First-principles data

MgCd3S2Te2 in Cm, (010) surface, 8.7 Å film | r2SCAN | calculated smallest direct gap: 2.250 eV
TlCdBr3 in Pnma, (001) surface, 7.6 Å film | HSE06 | calculated smallest direct gap: 4.277 eV
NaAuO2 in Cmcm, (100) surface, 9.0 Å film | PBEsol | calculated smallest direct gap: 1.109 eV
sellaite (MgF2), (001) slab, 13.8 Å film | HSE12 | calculated smallest direct gap: 8.669 eV; vs expt.: bulk MgF2 (P42/mnm): band gap 12.2 eV
trigonal Cs2PtF6 in No. 164, (11-20) slab, 6.2 Å film | HSE06 | calculated smallest direct gap: 4.907 eV
monoclinic GaAl2Sb3 in No. 9 | HISS+SOC | calculated smallest direct gap: 1.595 eV
tetragonal ZnAl2Se4 in No. 121 | r2SCAN+D4 | calculated smallest direct gap: 2.692 eV; vs expt.: ZnAl2Se4 (I-4): band gap 3.68 eV (single crystal, 10 K, direct, from A exciton series limit, E||c, excitonic reflection spectra)
monoclinic InAl3P2As2 in No. 8, (010) slab, 4.0 Å film | N12-SX | calculated smallest direct gap: 2.901 eV
monoclinic InAl2As3 in No. 9, (010) slab, 18.5 Å film | HSE03 | calculated smallest direct gap: 1.946 eV
monoclinic TiMoS4 in No. 8, ultrathin sheet, 2 layers | rev-vdW-DF2 (remark: doubtful: the gap is so narrow that the bands may be crossed or inverted) | calculated smallest direct gap: 0.111 eV
rhombohedral Y2NiZnO6 in No. 148, (11-20) slab, 5.4 Å film | LDA | calculated smallest direct gap: 0.413 eV
tetragonal ordered Mg0.2Cd0.8O in No. 139, (110) slab, 9.3 Å film | HSE06 | calculated smallest direct gap: 1.650 eV
trigonal LaH2I in No. 164, ultrathin sheet, 1 layer | LDA (VWN) | calculated smallest direct gap: 2.425 eV
rhombohedral ordered MgS0.5Te0.5 in No. 160, (11-20) slab, 12.8 Å film | r2SCAN+D4+SOC | calculated smallest direct gap: 2.617 eV
hexagonal FrScSe2 in No. 194, (11-20) slab, 10.0 Å film | N12-SX | calculated smallest direct gap: 2.366 eV
rhombohedral CaBi2O4 in No. 166, ultrathin sheet, 2 layers | LDA | calculated smallest direct gap: 2.639 eV
KNa2P in Fm-3m, (110) surface, 5.1 Å film | HSE06 | calculated smallest direct gap: 0.591 eV
CaZnAs in C2/m, (010) surface, 4.2 Å film | HSE06 | calculated smallest direct gap: 1.167 eV
SrYAuSe3, (010) slab, about 8 Å thick (on the ordered crystal's own axes), with S for the outermost Se | HISS+SOC | calculated smallest direct gap: 3.189 eV
orthorhombic ordered In0.5Ga0.5Sb in No. 26, (110) slab, 7.7 Å film | HSE06 | calculated smallest direct gap: 1.308 eV; vs expt.: bulk In0.5Ga0.5Sb (alloy, F-43m): band gap 0.34 eV
tetragonal Al2SiSe in No. 122, (110) slab, 4.0 Å film | HSE03 | calculated smallest direct gap: 1.899 eV
monoclinic Ba2SnTe3 in No. 15, (001) slab, 13.6 Å film | HSE06 | calculated smallest direct gap: 2.240 eV
monoclinic SnGeSeTe in No. 9, (010) slab, 12.6 Å film | LDA | calculated smallest direct gap: 0.604 eV
monoclinic CsAu2F7 in No. 15, (001) slab, 6.3 Å film | r2SCAN+D3(BJ)-ATM | calculated smallest direct gap: 2.586 eV
tetragonal BaZnTiSe4 in No. 125, (100) slab, 8.1 Å film | HSE06 | calculated smallest direct gap: 2.987 eV
trigonal PoBiBr in No. 156, ultrathin sheet, 2 layers | MS2 | calculated smallest direct gap: 0.449 eV
monoclinic Sr3V2O8 in No. 5, (100) slab, 13.1 Å film | HSE06 | calculated smallest direct gap: 4.713 eV; vs expt.: bulk Sr3V2O8 (R-3m): band gap 3.75 eV (powder, UV-vis diffuse reflectance)
AgHgSI in P212121, (010) surface, 7.6 Å film | LDA | calculated smallest direct gap: 1.746 eV
CaAuAs in P63mc | HISS (remark: doubtful: the k-points may have missed a band edge, or a crossing of bands) | calculated smallest direct gap: 0.312 eV
monoclinic Lu2O3 in No. 12, (100) slab, 11.2 Å film | HSE06 | calculated smallest direct gap: 4.713 eV; vs expt.: bulk Lu2O3 (Ia-3): band gap 5.5 eV (optical edge)
orthorhombic YCuO3 in No. 62 | HSE06 | calculated smallest direct gap: 1.757 eV
monoclinic CsHgFCl2 in No. 11, (010) slab, 4.5 Å film | sX-LDA (remark: doubtful: the cells may differ in a second way, such as a distortion that only some of them made, so their differences needn't come from the stated change) | calculated smallest direct gap: 4.736 eV